formula; symmetry; case; theory; remark; result; measured
tetragonal CaSrTi₂O₆; P4/mmm, No. 123; at 6 GPa; GGA-PBE; -; average volume per atom 11.6 Å^3/atom; -
In3N2As; Imm2; -; GGA-PBEsol; -; average volume per atom 18.9 Å^3/atom; -
2H-aluminum nitride; -; +1.6% uniaxial strain along [0001], other dimensions held; HSE06 hybrid DFT; -; calculated direct band gap 5.280 eV; unstrained AlN (wurtzite, P63mc): band gap = 6.2 eV (298 K)
cubic bismuth trifluoride; -; -; DFT-LDA; -; lowest zone-center optical phonon frequency (negative if imaginary) -128.7 1/cm; -
tetragonal Pb₂TiSnO₆; P4/mmm, No. 123; -; DFT-LDA; without LO-TO splitting; maximum zone-center phonon frequency (no LO-TO splitting) 798 1/cm; -
tetragonal Cd₂SSe; P4/mmm, No. 123; -; r2SCAN+rVV10; -; "ρ_calc 6.538 g cm⁻³; mean NN distance 2.770 angstrom; cell length a 3.924 angstrom; length of lattice vector c 5.541 angstrom; average Cd-site bond length (3 nearest neighbors) 2.772 angstrom"; -
monoclinic Li₄SiGeO₆; Cm, No. 8; -2.4% uniaxial strain along [001]; PET-OMat-S (machine-learned potential); -; average volume per atom 10.4 Å^3/atom; -
ZrN; P63/mmc; started as P-3m1; PET-OMAD-S (machine-learned potential); -; average volume per atom 11.7 Å^3/atom; ZrN (Fm-3m): volume = 11.99 Å³/atom (diffraction)
trigonal Hg₂SSe; P3m1, No. 156; +2% biaxial strain in the (0001) plane; GGA-PBEsol; -; (0001) out-of-plane strain -1.751 %; -
monoclinic ZrSiC₂; Cm, No. 8; -; r2SCAN meta-GGA; doubtful; effective mass of electrons 1.72 m_0; -
trigonal Hf₃ZrNb₂N₆; P3m1, No. 156; +2.4% biaxial strain in the (0001) plane; r2SCAN meta-GGA; doubtful; E_strained − E_unstrained 18.41 meV per atom; -
tetragonal GaAlN₂; P4̄m2, No. 115; -; GLLB-SC; -; calculated energy gap 4.43 eV; -
RuNi2Si6; P-3m1; +2.4% biaxial strain in the (0001) plane; LAK; -; DOS near EF (about ±0.2 eV) 0.247 states/eV per atom; -
Li2V6TlO12; P-3; -; PBE+U; -; formation enthalpy -2.36 eV/atom; -
rhombohedral SnGeSeTe; R3m, No. 160; +1% uniaxial strain along [0001]; GGA-PBE; -; lowest zone-center optical phonon frequency (negative if imaginary) 55.91 1/cm; -
Mo₃S₅Te; -; two-dimensional structure, +1% biaxial strain in its plane; GGA-PBE; doubtful; VBM depth below vacuum 5.22 eV; -